First-principles data

NiPd<sub>3</sub> (space group P4/nmm); r²SCAN; volume 13.9 Å³ per atom
thenardite (Na<sub>2</sub>SO<sub>4</sub>); r2SCAN+rVV10; volume 12.1 Å³ per atom [lab value: volume = 12.67 Å³/atom (diffraction)]
BaLaAu<sub>3</sub> (space group Cmcm); r²SCAN; volume 28.3 Å³ per atom
Sr<sub>9</sub>C<sub>28</sub>O<sub>6</sub> (space group P-3); r2SCAN+rVV10; volume 12.0 Å³ per atom
MgIr<sub>2</sub>O<sub>6</sub> (space group P321); r²SCAN; volume 10.2 Å³ per atom
Cs<sub>2</sub>BeAlTiO<sub>4</sub>(AsO<sub>4</sub>) (space group P2<sub>1</sub>); r²SCAN; volume 16.7 Å³ per atom
Zr<sub>4</sub>GaPbC<sub>2</sub> (space group P-6m2); r²SCAN; volume 17.8 Å³ per atom
ZnSO<sub>4</sub> (space group Pna2<sub>1</sub>); HSE; volume 12.1 Å³ per atom [lab value: ZnSO4 (Pnma): volume = 11.55 Å³/atom (diffraction)]
BiHf17Sn6O48 (space group P2); r²SCAN; volume 12.3 Å³ per atom
BaZrGe<sub>3</sub>O<sub>9</sub> (space group P-6c2); r²SCAN; volume 15.7 Å³ per atom
NaTa<sub>3</sub>N<sub>4</sub> (space group P6<sub>3</sub>/mmc), treated as non-magnetic; r²SCAN; volume 11.2 Å³ per atom
antifluorite Be<sub>2</sub>C; r2SCAN+rVV10; volume 6.8 Å³ per atom [lab value: volume = 6.77 Å³/atom (diffraction)]
Bi<sub>12</sub>PdTa<sub>2</sub>WO<sub>28</sub> (space group P1); HSE; volume 14.9 Å³ per atom
BaBr2F8 (space group I-4); r²SCAN; volume 17.1 Å³ per atom
Ba3CrN3 (space group P63/m); r²SCAN; volume 23.4 Å³ per atom
CaCo<sub>2</sub>Si<sub>2</sub> (space group I4/mmm); r²SCAN; volume 14.7 Å³ per atom
Hf<sub>4</sub>In<sub>3</sub>C<sub>2</sub> (space group P-6m2); r²SCAN; volume 18.6 Å³ per atom
tetragonal GeS<sub>2</sub> (space group I-42d); r2SCAN+rVV10; volume 23.3 Å³ per atom [lab value: volume = 22.88 Å³/atom (diffraction)]
MnGa<sub>3</sub>Nb<sub>11</sub>MoO<sub>36</sub> (space group P1); r²SCAN; volume 11.8 Å³ per atom
Rb<sub>4</sub>Ta<sub>5</sub>W<sub>10</sub>N<sub>20</sub> (space group Pmm2); r2SCAN+rVV10; volume 11.9 Å³ per atom
CoNb4S9 (space group Cm); r2SCAN+rVV10; volume 22.4 Å³ per atom
Pt2CuB2 (space group P-3m1); r²SCAN; volume 12.1 Å³ per atom
Th3MnSi5 (space group Fdd2); r²SCAN; volume 20.6 Å³ per atom
KGe<sub>2</sub>(AsO<sub>4</sub>)<sub>3</sub> (space group R-3); GGA-PBEsol; volume 12.8 Å³ per atom
Ti<sub>3</sub>PtAu<sub>2</sub>BN<sub>2</sub> (space group P-3m1); r²SCAN; volume 12.2 Å³ per atom
Cs2BeTiS4 (space group Fddd); r²SCAN; volume 30.2 Å³ per atom
CdTe<sub>2</sub> (space group Pnnm); r2SCAN+rVV10; volume 31.7 Å³ per atom
K<sub>3</sub>Y<sub>5</sub>Bi<sub>4</sub>Se<sub>2</sub> (space group R-3m); r2SCAN+rVV10; volume 36.0 Å³ per atom
Zr<sub>3</sub>C<sub>2</sub> (space group P-3m1), treated as non-magnetic; r2SCAN+rVV10; volume 15.6 Å³ per atom
PtGaAl (space group R-3m); r²SCAN; volume 17.2 Å³ per atom
CsInB2N2 (space group P-6m2); r2SCAN+rVV10; volume 23.8 Å³ per atom
Hf<sub>2</sub>NS (space group P6<sub>3</sub>/mmc); r²SCAN; volume 14.4 Å³ per atom